According to r²SCAN+rVV10, W2CrS4Se2 in P3m1 has a mean atomic volume of 19 A^3/atom.

Experimentally, unstrained ZnS (4-layer polytype, P63mc) has a volume of 19.81 Å³/atom (diffraction). At the PET-OMAD-S+D3(BJ) (machine-learned potential) level, ZnS in P3m1 (-1% biaxial strain in the (10-10) plane) shows a mean atomic volume of 18 A^3/atom.

In the lab, B6C (Cmcm) shows a volume of 8.21 Å³/atom (diffraction). According to PET-OMat-S (machine-learned potential), B6C in R-3m has a mean atomic volume of 8 A^3/atom.

Experiment gives Fe3Ga (Pm-3m) a volume of 12.45 Å³/atom (diffraction). At the r2SCAN level, D03 Fe3Ga in Fm-3m shows a mean atomic volume of 12 A^3/atom.

According to HSE06, BaCaS2 in R-3m (+1.6% biaxial strain in the (0001) plane) has a mean atomic volume of 28 A^3/atom.

At the PET-OMAD-S (machine-learned potential) level, Sr3In in P4/mmm shows a mean atomic volume of 42 A^3/atom.

At the r²SCAN+SOC level, FrLi3S2 in P-3m1 shows a mean atomic volume of 34 A^3/atom.

At the PET-MAD-S 1.6 (machine-learned potential) level, Ti4RuPd in P4/mmm (-1% biaxial strain parallel to (001)) shows a mean atomic volume of 16 A^3/atom.

According to PBEsol, In2B4As3N3 in P3m1 has a mean atomic volume of 12 A^3/atom.

At the r2SCAN level, Cs2Ag2TiSe4 in C222 shows a mean atomic volume of 31 A^3/atom.

According to BLYP, Pd2CuIn in P4/mmm has a mean atomic volume of 17 A^3/atom.

At the SG4 level, AcLaTl2Se2S2 in P2/m shows a mean atomic volume of 30 A^3/atom.

In experiments on unstrained NbS (P-6m2), the volume is 15.55 Å³/atom (diffraction). According to r²SCAN+rVV10, NbS in P-6m2 (-2% biaxial strain parallel to (10-10)) has a mean atomic volume of 15 A^3/atom.

According to PBE0-1/3, NiZrF6 in Fm-3m has a mean atomic volume of 16 A^3/atom.

According to HSE06, SnPb5Si4Ge2 in Cm has a mean atomic volume of 30 A^3/atom.

At the HSE06 level, ReFePt in P3m1 (remark: not the ground state; doubtful) shows a mean atomic volume of 14 A^3/atom.

According to PET-OMAD-S (machine-learned potential), Cd5Se4Te in C2/m has a mean atomic volume of 23 A^3/atom.

According to GAM, Cs2Ba2BiSb in P-4m2 has a mean atomic volume of 59 A^3/atom.

According to PBEsol, SnGe3 in Cm has a mean atomic volume of 26 A^3/atom.

According to PBEsol, Ag5Sn in P-62m has a mean atomic volume of 18 A^3/atom.

As measured, ZnIn2Se4 (I-4) has a volume of 26.60 Å³/atom (diffraction). According to HISS, ZnIn2Se4 in P-42m has a mean atomic volume of 27 A^3/atom.

According to r2SCAN, Sr2Ir3Ge in R-3m has a mean atomic volume of 19 A^3/atom.

At the PBEsol level, Mg2Zr2Zn in I4/mmm shows a mean atomic volume of 20 A^3/atom.

Experimentally, FeCo (Pm-3m) has a volume of 11.66 Å³/atom (diffraction). According to HSE06, FeCo in Amm2 (remark: doubtful: it relaxed to a cell whose proportions differ from the given one's by over 8%) has a mean atomic volume of 12 A^3/atom.

At the PBEsol level, ScAlN2 in P3m1 (-0.8% biaxial strain in the (0001) plane) shows a mean atomic volume of 12 A^3/atom.

As measured, SeO2 (P42/mbc) has a volume of 14.75 Å³/atom (286 K, diffraction). At the PBEsol level, SeO2 in P2_12_12_1 shows a mean atomic volume of 15 A^3/atom.

At the Stillinger-Weber (force field) level, Zn6SeSTe4 in I222 (-0.8% biaxial strain parallel to (010)) (remark: doubtful: it relaxed to a cell whose proportions differ from the given one's by over 8%) shows a mean atomic volume of 24 A^3/atom.

At the PET-MAD-S 1.6 (machine-learned potential) level, MgCuVO4 in Cmcm shows a mean atomic volume of 11 A^3/atom.

At the MACE-MPA-0+D3(BJ) (machine-learned potential) level, GaAlTeS2 in Cmc2_1 shows a mean atomic volume of 23 A^3/atom.

According to HSE06, BaRa3F8 in Pm-3m has a mean atomic volume of 21 A^3/atom.

At the HSE06+D3(BJ) level, NbMo3S8 in R3m shows a mean atomic volume of 17 A^3/atom.

According to TPSS, CsRbPb2STe2 in Cm has a mean atomic volume of 45 A^3/atom.